First-principles data

DFT (PBE) predicts that a sheet of W2S3Se has a unit-cell edge length a of 3.220 Å, a unit-cell edge length b of 5.571 Å, an average distance from each atom to its closest neighbor of 2.438 Å, an out-of-plane distance between the outermost atoms of 3.303 Å, a smallest first-neighbour distance of sulfur of 2.412 Å and a longest S bond length in the first coordination shell of 2.427 Å.
DFT (r2SCAN) gives LiAuSn₂ (P3̄m1, no. 164) a unit-cell edge length a of 4.383 Å, a c of 5.442 Å, a crystallographic density D_x of 8.095 g/cm3, an average distance from each atom to its closest neighbor of 2.756 Å, a smallest first-neighbour distance of lithium of 2.721 Å and a longest Li bond length in the first coordination shell of 2.963 Å.
DFT (PBEsol) predicts that BaSrZr₂O₆ (Amm2, no. 38) ((100) in-plane biaxial strain of -3%) has a unit-cell edge length a of 8.439 Å, a unit-cell edge length b of 5.701 Å, a c of 5.717 Å, a crystallographic density D_x of 6.078 g/cm3, an average distance from each atom to its closest neighbor of 2.203 Å and a smallest first-neighbour distance of oxygen of 2.019 Å.
Experimentally, Cs2KHoCl6 (Fm-3m) has a = 11.116 Å (elpasolite (cubic K2NaAlF6 type), powder X-ray diffraction). DFT (PBEsol) gives Cs2KHoCl6 (Fm-3m) a unit-cell edge length a of 11.06 Å, a crystallographic density D_x of 3.346 g/cm3 and an average distance from each atom to its closest neighbor of 2.892 Å.
DFT (r2SCAN) gives ZnCdTe₂ (P4/mmm, no. 123) a unit-cell edge length a of 4.191 Å, a c of 5.941 Å, a crystallographic density D_x of 6.889 g/cm3 and an average distance from each atom to its closest neighbor of 2.964 Å.
DFT (LDA) predicts that La₂GaScO₆ (P4/mmm, no. 123) (P = 10 GPa) has a unit-cell edge length a of 3.872 Å, a c of 7.636 Å, a crystallographic density D_x of 7.087 g/cm3, an average distance from each atom to its closest neighbor of 2.059 Å, a smallest first-neighbour distance of oxygen of 1.843 Å and a longest O bond length in the first coordination shell of 1.975 Å.
When RhSi (P21/c) is measured, a = 4.589, b = 4.573, c = 5.524 Å (powder, on the paper's own axes). When RhSi (B20, P213) is measured, the density is 8.5 g/cm³ (X-ray density). DFT (PBE) predicts that RhSi (P2₁/c, no. 14) has a unit-cell edge length a of 4.623 Å, a unit-cell edge length b of 4.607 Å, a c of 5.636 Å, a crystallographic density D_x of 8.003 g/cm3, an average distance from each atom to its closest neighbor of 2.426 Å and a lattice angle β of the conventional cell of 115.1 °.
DFT (PBEsol) predicts that InGaTe₂ (I4/mcm, no. 140) ([001] axis strained uniaxially by +2.4%) (remark: doubtful) has a unit-cell edge length a of 8.194 Å, a longest In bond length in the first coordination shell of 3.470 Å and a mean lateral strain ε_lat of -0.830 %.